Q: What does GGA-PBE give for Cu2PbO2 in C2/c (-2.25% biaxial strain in the (010) plane)?
A: The elastic strain energy is 4.257 meV/atom and the average of the two in-plane principal stresses (tension taken as positive) is -1.850 GPa.

Q: What does PET-OMat-S (machine-learned potential) give for In2AlP2As in P3m1, No. 156 (6 GPa)?
A: The cell volume per atom is 23.4 Å³ per atom.

Task: estimate the HSE result for Co6Zn2BN in P4/mmm, No. 123.
Answer: calculated band gap 0.00 eV

Q: What does PET-MAD-S 1.6 (machine-learned potential) give for Ge5SiN8 in F-43m (+1% biaxial strain in the (111) plane)?
A: The cell volume per atom is 9.7 Å³ per atom.

Q: What does r²SCAN give for WSb in P-6m2 (at 10 GPa)?
A: The D(E) averaged from about 0.2 eV below to about 0.2 eV above EF is 0.808 states/eV per atom and the mean carrier speed at the Fermi energy is 5.585 10⁵ m/s.

Task: estimate the SevenNet-l3i5 (machine-learned potential) result for SnSi2C3 in P3m1, No. 156.
Answer: minimum optical phonon frequency ω_min at the Γ point (imaginary modes negative) 118.3 1/cm

Task: estimate the MACE-MPA-0 (machine-learned potential) result for Ni6SnGeSi in P-6, No. 174.
Answer: K0 144 GPa

Task: estimate the GGA-PBEsol result for an atomically thin sheet of SnI2 (tin(II) iodide).
Answer: mean nearest-neighbour distance 3.164 Å, thickness d from the bottommost to the topmost atom 3.683 Å, a 4.456 Å and mean distance d_avg of the 6 nearest atoms from the Sn site 3.164 Å

Task: estimate the HSE result for altaite (lead telluride).
Answer: calculated Eg (direct) 1.260 eV
In the lab, it shows a smallest direct gap of 0.32 eV (rocksalt, 300 K, direct).

Q: What does r²SCAN give for Cd3F2Br2Cl2 in Fmmm (+2% uniaxial strain along [010]) (remark: without LO-TO splitting)?
A: The highest-frequency Γ mode without LO–TO splitting is 504 1/cm.

Q: What does GGA-PBE give for HfGeO4 (hafnium germanate) in Cmmm, No. 65?
A: The K0 is 198 GPa.
When HfGeO4 (I41/a) is measured, the bulk modulus is 242 GPa (high-pressure angle-dispersive powder X-ray diffraction).

Task: estimate the GGA-PBE result for ZnSnO3 (zinc metastannate) in C2/m, No. 12 (6 GPa).
Answer: a 12.84 Å, b lattice parameter 3.244 Å, cell parameter along the c axis 6.031 Å, D_calc 6.317 g/cc, mean nearest-neighbour distance 1.962 Å and shortest Sn–neighbor distance in the first coordination shell 1.986 Å

Q: What does DFT-LDA give for K2CaC2O6 in R-3m (+3% biaxial strain in the (0001) plane)?
A: The me* is 1.10 m0.

Q: What does r2SCAN+D3(BJ) give for ordered AlSe0.75S0.25 in P3m1, No. 156?
A: The cell volume per atom is 24.0 Å³ per atom.

Task: estimate the MACE-MPA-0 (machine-learned potential) result for Y2Ta2O9 in C2/m.
Answer: ΔEf -2.98 eV atom⁻¹

Task: estimate the PET-OMat-S (machine-learned potential) result for KLiSnN2 in P-4m2, No. 115.
Answer: minimum optical phonon frequency ω_min at the Γ point (imaginary modes negative) 86.68 1/cm

Task: estimate the MACE-MPA-0 (machine-learned potential) result for 10H-zinc sulfide (under biaxial strain of -1.6% in the (0001) plane).
Answer: elastic strain energy 4.954 meV/atom and average of the two in-plane principal stresses (tension taken as positive) -2.522 GPa

Q: What does GGA-PBEsol give for Ni2NBr in P3m1 (at 20 GPa)?
A: The a is 3.116 Å, the cell parameter along the c axis is 5.762 Å, the D_calc is 7.240 g/cc, the mean nearest-neighbour distance is 1.906 Å, the shortest N–neighbor distance in the first coordination shell is 1.730 Å and the maximum first-shell bond length around nitrogen is 1.801 Å.

Q: What does r²SCAN give for hexagonal tungsten carbide in P-6m2, No. 187 (under biaxial strain of -3% in the (0001) plane)?
A: The calculated band gap is 0.00 eV.
When unstrained WC (P-6m2) is measured, the band gap is 0 eV (a metal, no gap).

Task: estimate the DFT-LDA result for Sn2CdO3 in P4/nmm, No. 129.
Answer: D(E) averaged from about 0.4 eV below to about 0.4 eV above EF 0.193 states/eV per atom

Task: estimate the GGA-PBEsol result for ordered Ge0.5Si0.5O2 in P321, No. 150.
Answer: me* 0.57 m0

Task: estimate the DFT-LDA result for TiIr3O8 in P2/m, No. 10 (under uniaxial strain of +1% in the [001] direction).
Answer: D(E) averaged from about 0.4 eV below to about 0.4 eV above EF 0.396 states/eV per atom, elastic strain energy 0.305 meV/atom and tension-positive uniaxial stress 0.947 GPa

Task: estimate the GGA-PBE result for cassiterite (tin dioxide) (remark: doubtful: it includes the strain energy of another functional's geometry).
Answer: E − E(P6222) -376.4 meV/atom

Q: What does PET-MAD-S 1.6 (machine-learned potential) give for ordered PbSi0.5Ge1.5 in P3m1, No. 156?
A: The ΔEf is 0.27 eV atom⁻¹.